- tetragonal GeIrO4 [P-421m]: r²SCANh cell volume per atom 9.9 A^3/atom
- CuHgSBr [Pmma]: r²SCAN+rVV10 cell volume per atom 23.5 A^3/atom; vs expt.: volume = 23.77 Å³/atom (diffraction)
- cubic Sr2AuAs [Fm-3m]: r2SCAN cell volume per atom 27.5 A^3/atom
- rhombohedral AgBa2BiO6 [R-3]: PBE cell volume per atom 15.5 A^3/atom
- tetragonal CsCdSb [I41md]: r²SCAN+rVV10 cell volume per atom 37.6 A^3/atom
- CdMnGa4S8 [P-4]: r²SCAN+rVV10 cell volume per atom 21.9 A^3/atom
- monoclinic Ca3(CN2)Te2 [C2/m]: r²SCAN+rVV10 cell volume per atom 22.9 A^3/atom
- hexagonal ScFe3C2 [P6/mmm]: r2SCAN cell volume per atom 9.8 A^3/atom
- tetragonal YCo4B4 [P42/nmc]: PBE cell volume per atom 9.7 A^3/atom
- monoclinic Mg2FeO4 [C2/m]: r²SCAN+U cell volume per atom 10.5 A^3/atom
- cubic Cs2HgCoCl6 [Fm-3m]: r²SCAN+rVV10 cell volume per atom 26.6 A^3/atom
- tetragonal CsAgBr3 [I4/mmm]: r²SCAN+rVV10 cell volume per atom 31.1 A^3/atom
- triclinic calcium tantalum oxynitride [P1]: HSE06 cell volume per atom 13.2 A^3/atom
- orthorhombic Rb2MoF6 [Cmc21]: r²SCAN+U cell volume per atom 17.3 A^3/atom
- monoclinic LuAc2WO6 [P21/c]: r²SCAN+U cell volume per atom 14.7 A^3/atom
- orthorhombic lanthanum tantalate [Cmc21]: r²SCAN+rVV10 cell volume per atom 13.5 A^3/atom; vs expt.: volume = 13.63 Å³/atom (diffraction)